Calculated properties

Calculations on In4GaAs2P3 (I-4m2, no. 119) with PBEsol yield a volume per atom of 25.8 Å³ per atom.
Calculations on ScB5As6 (Amm2, no. 38) with rev-vdW-DF2 yield a volume per atom of 16.1 Å³ per atom.
Calculations on Y3AlO6 (R3) with PBE yield a volume per atom of 12.9 Å³ per atom.
With PET-OMat-S (machine-learned potential), we obtain for ferroelectric lithium tantalate (R3c, no. 161) (ε_biax = +2.4% in the (0001) plane) a volume per atom of 11.2 Å³ per atom. Experiment gives unstrained LiTaO3 (R3c) a volume of 10.57 Å³/atom (293 K, diffraction).
With GFN1-xTB (tight binding), we obtain for HfSi3C4 (P3m1, no. 156) (pressurized to 6 GPa) a volume per atom of 12.1 Å³ per atom.
Calculations on Ta2Co2O6F (Fd-3m, no. 227) with PBE+U yield a volume per atom of 11.7 Å³ per atom.
With PBEsol, we obtain for GaAlB2N4 (Cm, no. 8) (ε_biax = -1% in the (100) plane) a volume per atom of 8.1 Å³ per atom.
With r2SCAN+rVV10, we obtain for In8TeSSe6 (P3m1, no. 156) a volume per atom of 29.9 Å³ per atom.
Calculations on Ti2SiO6 (C222, no. 21) with PBEsol yield a volume per atom of 17.7 Å³ per atom.
Calculations on Sc3Al2InN6 (C2/m, no. 12) (ε_biax = +1.5% in the (001) plane) with PBEsol yield a volume per atom of 10.8 Å³ per atom.
With PBEsol, we obtain for cubic perovskite rubidium lead bromide a volume per atom of 40.5 Å³ per atom.
With SevenNet-l3i5 (machine-learned potential), we obtain for HgMgSe2 (P3m1) (at 1 GPa) a volume per atom of 28.3 Å³ per atom.
With r²SCAN, we obtain for MnZnAsF (P3m1, no. 156) (pressurized to 6 GPa) a volume per atom of 18.2 Å³ per atom.
Calculations on WC-type molybdenum mononitride (uniaxial strain ∥ [1-100]: -1%) with PBE yield a volume per atom of 10.1 Å³ per atom. As measured, unstrained MoN (P63mc) has a volume of 10.01 Å³/atom (diffraction).
With PBE+D3(BJ), we obtain for Hf2ZrS6 (R-3) (-1% biaxial strain in the (0001) plane) a volume per atom of 21.3 Å³ per atom.
Calculations on La2TaNbO8 (P2, no. 3) (uniaxial strain ∥ [001]: +1%) with PBEsol yield a volume per atom of 13.6 Å³ per atom.